Computed values

formula  symmetry  case  theory  remark  formation energy [eV/atom]  measured
VPtNi  C2/c  -  PET-OMat-S (machine-learned potential)  -  -0.4  -
Pt3Se4Te2  P3m1  sheet, 1 layer  PBE+D3(BJ)  -  -0.3  -
Ta6CN5  Amm2  -  DFT-r2SCAN  -  -1.2  -
cubic SrSi2  -  -  PET-OMAD-S+D3(BJ) (machine-learned potential)  -  -0.5  SrSi2 (I41/amd): formation enthalpy = -120.9 kJ/mol (298 K, Knudsen effusion mass spectrometry and weight loss)
LaFe2Ge2  I4/mmm  -  DFT-PBEsol  -  -0.5  -
Ta2Mo2SSe7  P3m1  -  r²SCAN+D3(BJ)  -  -0.9  -
PbBi  P4/mmm  -  SevenNet-l3i5 (machine-learned potential)  -  0.0  -
chalcopyrite AgGaS2  -  -  DFT-r2SCAN  -  -0.7  formation enthalpy = -302.8 kJ/mol (298 K, EMF)
ScIn2GaAl2N6  Cm  -  PET-OMat-S (machine-learned potential)  -  -0.8  -
TaW2CN2  Cm  -  SevenNet-l3i5 (machine-learned potential)  -  -0.5  -
Hf3CoRu2B3  Amm2  -  DFT (LDA)  -  -0.8  -
TaTe4  P4/mcc  -  DFT (LDA)  doubtful: it includes the strain energy of another functional's geometry  -0.2  -
In5GaSe6  -  atomically thin sheet  DFT-PBEsol  -  -0.5  -
α-Ga2O3  R-3c  -  DFT-PBE  -  -1.8  Ga2O3 (C2/m): formation enthalpy = -2.22 eV/atom
ScInN2  P4/mmm  -  DFT-PBE  -  -0.7  -
Sr6MgCdIr2O12  R32  -  MACE-MPA-0 (machine-learned potential)  -  -2.3  -
InAl3AsBi3  Cm  -  PET-OMAD-S (machine-learned potential)  -  0.0  -
Sn2Ge3Se2Te3  Cm  -  SevenNet-l3i5 (machine-learned potential)  -  -0.2  -
InGa2P2Sb  P3m1  -  PET-OMAD-S (machine-learned potential)  -  -0.2  -
YScInN3  I4mm  -  revTPSS  doubtful: it includes the strain energy of another functional's geometry  -1.2  -
Mg2SiGeO6  Cm  -  DFT-r2SCAN  doubtful: it includes the strain energy of another functional's geometry  -2.7  -
Y3InGa2N6  Cm  -  r²SCAN+SOC  doubtful: it includes the strain energy of another functional's geometry  -0.9  -
HfZrGe2O8  I-4  -  DFT-r2SCAN  -  -2.8  -
CdZnW2O8  P2  -  DFT-PBE  -  -1.9  -
Ga2TaNbO8  I-42d  -  MACE-MPA-0 (machine-learned potential)  -  -2.5  -
Cr2Mo2FeCoB4  P2/m  -  DFT-PBEsol  doubtful: it includes the strain energy of another functional's geometry  -0.4  -
Bi2ScFeO6  R3  -  SCAN  doubtful: it includes the strain energy of another functional's geometry  -2.0  -
CdZn4S4Te  R3m  -  PET-OMAD-S+D3(BJ) (machine-learned potential)  -  -0.7  -
Ti2Mo3  C2/m  -  PET-MAD-S 1.6 (machine-learned potential)  -  -0.1  -
Ga6P3SbAs2  Pm  -  DFT-PBEsol  -  -0.3  -
In2GaAs3  P3m1  -  DFT-r2SCAN  doubtful: it includes the strain energy of another functional's geometry  -0.4  -
NbVSn2O8  Immm  -  DFT-PBEsol  -  -2.2  -